[GGA-PBE] WCoBa₂O₆ in No. 225: maximum local magnetic moment = 2.51 μB, net magnetization = 0.00 T, energetic preference for ferromagnetism over the lowest-lying alternative ordering = -13 meV per magnetic atom; vs experiment: ordered moment 2 μB (cubic double perovskite, rock-salt ordered, powder, for Co, 2 K, neutron diffraction), saturation moment per atom 0.21 μB (in a saturating field, 1.6 K, pulsed-field magnetization)
[r²SCAN] BaGe₅ in No. 74: crystallographic density Dx = 5.82 g cm⁻³, energy above the convex hull of competing phases = 123 meV atom⁻¹, E_coh per atom = 3.76 eV per atom, DOS(EF) = 0.21 per eV per atom
[r2SCAN+U] GaFeLa₂O₆ in No. 14: crystallographic density Dx = 6.88 g cm⁻³, energy above the convex hull of competing phases = 7 meV atom⁻¹
[r²SCAN] Al₂NiLa₆ in No. 71: E_f = -0.23 eV per atom
[r²SCAN] Co₃FeMn in No. 10: E_f = -0.19 eV per atom
[GGA-PBE] Rb2NiF6 in Fm-3m: volume = 18.0 Å³ per atom; vs experiment: volume 16.83 Å³/atom (diffraction)
[r2SCAN+rVV10] potassium bicarbonate (KHCO₃) in No. 2: magnetic moment = 0.00 μB/atom
[r²SCAN] Ir₃EuB₂ in No. 191: volume = 13.5 Å³ per atom
[r²SCAN] Fe₄MnSi₃ in No. 63 (remark: the magnetic order is undecided): maximum local magnetic moment = 3.33 μB, net magnetization = 0.00 T, absolute value of the spin polarization at EF = 0.0 %, energetic preference for ferromagnetism over the lowest-lying alternative ordering = -2 meV per magnetic atom; vs experiment: Fe4MnSi3 (alloy, P63/mcm): saturation moment per atom 0.9523 μB (20 K, vibrating-sample magnetometry)
[r2SCAN+U+rVV10] Al₂VO₆H₃ in No. 62: E_f = -2.37 eV per atom
[r²SCAN] Ga₂Os₅Hf₃ in No. 166: volume = 15.8 Å³ per atom
[r2SCAN+U] Fe₂CuKO₄ in No. 164: magnetic moment = 0.00 μB/atom
[r²SCAN] IrSrBa₂O₆ in No. 148: maximum local magnetic moment = 1.17 μB, net magnetization = 0.00 T, energetic preference for ferromagnetism over the lowest-lying alternative ordering = -39 meV per magnetic atom
[an optimally tuned hybrid with spin-orbit coupling] CaSrSi₂N₄ in No. 2: calculated band gap = 5.33 eV
[r²SCAN] barium aluminate (BaAl₂O₄) in No. 82: calculated band gap = 4.85 eV; vs experiment: BaAl2O4 (P63): band gap 5.8 eV (approximate)
[r²SCAN] VCrBa₂O₆ in No. 225: volume = 12.2 Å³ per atom
[r2SCAN+rVV10] IrSBr in No. 148, non-spin-polarized: calculated band gap = 1.35 eV
[r2SCAN+U] NiCaO₂Cl in No. 63 (remark: the magnetic order is undecided): magnetic moment = 0.00 μB/atom
[r²SCAN] Li8HfO6 in R-3: magnetic moment = 0.00 μB/atom
[r²SCAN] SnCo₂S₄ in No. 121: calculated smallest valence-to-conduction band separation at the same k-point = 1.37 eV
[r2SCANh] NaAlS2 in Pna21: volume = 22.8 Å³ per atom
[r²SCAN] Cr₃KSeS₄ in No. 12: magnetic moment = 0.67 μB/atom
[r2SCAN+U] Mn₉O₈F₂ in No. 38: E_f = -2.09 eV per atom
[r²SCAN] Be₂SiC₂ in No. 115: crystallographic density Dx = 2.85 g cm⁻³, energy above the convex hull of competing phases = 104 meV atom⁻¹, E_coh per atom = 5.69 eV per atom
[r²SCAN] Cu₃RbBr₄ in No. 3: calculated band gap = 1.90 eV
[r2SCAN+U] ScFeGe₂O₇ in No. 5: magnetic moment = 0.00 μB/atom
[r2SCAN+rVV10] NiTh₂C₂ in No. 139: calculated band gap = 0.00 eV
[r²SCAN] Ir₂Ca₂Ge in No. 71: E_f = -0.64 eV per atom
[GGA-PBE] potassium nonachlorodimolybdate(III) (K₃Mo₂Cl₉) in No. 146: volume = 28.1 Å³ per atom; vs experiment: K3Mo2Cl9 (P63/m): volume 25.91 Å³/atom (diffraction)
[r2SCAN+U] Co₂Sr₂O₅ in No. 121: maximum local magnetic moment = 2.72 μB, net magnetization = 0.00 T, energetic preference for ferromagnetism over the lowest-lying alternative ordering = -226 meV per magnetic atom; vs experiment: SrCoO2.5 (Ima2): ordered moment 3.12 μB (for Co, give or take 0.13, the larger of two, on the octahedral site, at 10 K, by neutron diffraction, on a powder)
[HSE06] KGeP in No. 215: calculated band gap = 1.34 eV
[HSE06] LuIrSe3 in Pnma: calculated band gap = 1.51 eV